BEEF-vdW predicts that LaBiRuAlO₆ (space group R3, rhombohedral) has an atomic volume of 12.1 Å^3/atom.

N12 gives MoRh₆Ga intermetallic (space group P4/mmm, tetragonal) an atomic volume of 13.8 Å^3/atom.

PBEsol predicts that indium gallium nitride (In₄GaN₅) (space group I4̄, tetragonal) has an atomic volume of 14.6 Å^3/atom.

HSE06 gives Tl₂Au₂Se₃S (space group Amm2, orthorhombic) (+2.4% uniaxial deformation along [010]) an atomic volume of 28.2 Å^3/atom.

Experimentally, OsO2 (P42/mnm) has a volume of 10.75 Å³/atom (diffraction). PBEsol gives OsO2 (space group Pa-3) an atomic volume of 9.6 Å^3/atom.

SevenNet-l3i5 (machine-learned potential) gives Mn₃FeNi₂ intermetallic (space group P4/mmm, tetragonal) ((110)-plane biaxial strain: -3%) (remark: doubtful: it relaxed to a cell whose proportions differ from the given one's by over 8%) an atomic volume of 11.1 Å^3/atom.

PBEsol predicts that GeSi₇C₈ (space group P4̄m2, tetragonal) has an atomic volume of 10.5 Å^3/atom.

HSE06 gives Ba₄Cu₃Au intermetallic (space group P6̄m2, hexagonal) an atomic volume of 38.3 Å^3/atom.